Calculated properties

According to hybrid DFT (HSE06), CaPbCl2I2 (P-1) has a theoretical band gap of 3.94 eV.

At the BEEF-vdW level, RhRuAl2 (Fm-3m) (lattice parameters set to RhCoAl2 values) shows a lowest optical phonon at the zone centre (negative if imaginary) of 239.2 cm⁻¹.

At the AM05 level, Ti2HfSn (Cmcm) shows a density of states within about 0.2 eV of the Fermi level of 0.739 states/eV per atom.

At the PET-MAD-S 1.6 (machine-learned potential) level, Ca2Pt3Si (R-3m) shows a volume of 17.9 Å³ per atom.

According to HISS, Pb4S2SeTe (I-4m2) has a volume of 29.1 Å³ per atom.

At the DFT (PBEsol) level, Sr2Cu3Sn (R-3m) shows an elastic constant C33 of 96.86 GPa, an elastic constant C44 of 23.95 GPa, a Drude plasma energy (mean over directions) of 4.745 eV, a Drude plasma energy (in the basal plane) of 4.312 eV, a Drude plasma energy (along c) of 5.512 eV and a resistivity times mean free path, ρλ (mean over directions) of 14.16 10⁻¹⁶ Ω m².

At the DFT (r2SCAN) level, FeSeS (Pmn2_1) shows a longest distance from S to its first shell of neighbours of 2.382 Å.

According to PET-OMat-S+D3(BJ) (machine-learned potential), MgZn5S2Te4 (Cm) has a bulk modulus of 53 GPa.

At the DFT (PBEsol) level, wurtzite SiGe (P63mc) (+2.4% biaxial strain in the (0001) plane, other dimensions held) (remark: doubtful: the gap is so narrow that the bands may be crossed or inverted) shows a theoretical band gap of 0.04 eV. In experiments on Si0.5Ge0.5 (alloy, amorphous), the optical gap is 1.45 eV (film, hydrogenated a-Si,Ge:H, about 50 at.% Ge, glow discharge, Tauc plot).

According to DFT (PBEsol), BeF2 (I-42d) has a formation energy of -3.26 eV per atom. In the lab, BeF2 (phase not stated) shows a formation enthalpy of -1014 kJ/mol (298 K).

At the DFT (r2SCAN) level, CsRbSrS2O8 (R3m) shows a theoretical band gap of 6.51 eV.

At the PBEsol+D3 level, Au2CuSbSe4 (I-42m) shows a density of states within about 0.4 eV of the Fermi level of 0.489 states/eV per atom.

According to N12, Ba2SrAs2 (P-3m1) (remark: doubtful: the gap is so narrow that the bands may be inverted) has a mean electron effective mass of 0.35 electron masses.

At the rVV10 level, PtTiNb2S8 (P3m1) (+1.2% equibiaxial strain in (0001)) shows a volume of 20.2 Å³ per atom.

According to PET-OMat-S (machine-learned potential), Al5PAs3Sb (R3m) has a formation energy of -0.41 eV per atom.

According to LMBJ, CaIn2O4 (calcium indium oxide) (P2_1/m) (remark: doubtful) has a hole mass (harmonic mean over directions) of 2.381 m_e.

According to PET-OMat-S (machine-learned potential), HfPd2P2 (P-3m1) has a shear modulus (Hill average) of 57.58 GPa, a Young's modulus (Hill average) of 153.2 GPa, an elastic constant C11 of 230.9 GPa, an elastic constant C12 of 116.9 GPa, an elastic constant C13 of 113.2 GPa and an elastic constant C33 of 207.9 GPa.

According to BEEF-vdW, HfRuSi (Pnma) (remark: doubtful: the average over energy may be far from the value at the Fermi level itself, and can even change the other way) has a density of states within about 0.4 eV of the Fermi level of 0.491 states/eV per atom.

According to DFT (PBEsol), CaPbF6 (calcium hexafluoroplumbate(IV)) (Fm-3m) (at 4 GPa) (remark: without LO-TO splitting) has a highest zone-center phonon frequency of 618 cm⁻¹.

According to DFT-LDA, CsKRb2Mg4Bi4 (I4mm) has a theoretical band gap of 0.45 eV.

According to DFT (PBEsol), Hf5NbPd2 (I4/mmm) (remark: doubtful: the cell and its end members may not have kept one structure) has an energy of mixing from Nb3Pd and Hf3Pd in the Cmmm structure of -13.04 meV/atom.

According to OFR2, Ba2MgTeO6 (Fm-3m) has a volume of 13.3 Å³ per atom.

At the DFT (PBEsol) level, FeGa2Te4 (P-42m) (-3.6% uniaxial strain along [001], other dimensions held) (remark: not the ground state) shows a net magnetic moment of 0.55 μB per atom.

According to DFT (PBEsol), Ca2AuCuP2 (P-6m2) (+0.5% equibiaxial strain in (10-10)) has a lowest optical phonon at the zone centre (negative if imaginary) of 68.90 cm⁻¹.

According to DFT (PBEsol), NaLi2VO4 (I-42m) (remark: doubtful: two programs disagree under PBEsol) has a birefringence (extraordinary less ordinary index) of 0.036.

According to hybrid DFT (HSE06), In3P2Sb (Cm) (remark: doubtful: the gap is so narrow that the bands may be inverted) has a mean electron effective mass of 0.05 electron masses.

According to DFT (r2SCAN), Nb (columbium) (Fddd) has a volume of 18.3 Å³ per atom. When Nb (Im-3m) is measured, the volume is 18.56 Å³/atom (diffraction).

According to SCAN, PbO2 (C2/m) (remark: doubtful: it includes the strain energy of another functional's geometry) has a formation energy of -0.95 eV per atom. As measured, PbO2 (tetragonal, P42/mnm) has a formation enthalpy of -277.4 kJ/mol (298 K).

According to SCAN, In4P2NSb (Pmm2) (remark: doubtful: it includes the strain energy of another functional's geometry) has a formation energy of -0.11 eV per atom.

At the hybrid DFT (HSE06) level, RbCl2 (I4/mmm) shows a lattice constant a of 4.628 Å, a lattice constant c of 21.71 Å, a density of 2.234 g/cm³ and a mean distance to the nearest neighbour of 2.746 Å.

At the HSE12s level, CsOsF6 (R-3m) (+3.6% shear strain between [1-100] and [11-20]) shows a net magnetic moment of 0.38 μB per atom.

At the DFT (PBEsol) level, InGa5Sb6 (R3) (+2% equibiaxial strain in (0001)) shows a volume of 30.4 Å³ per atom.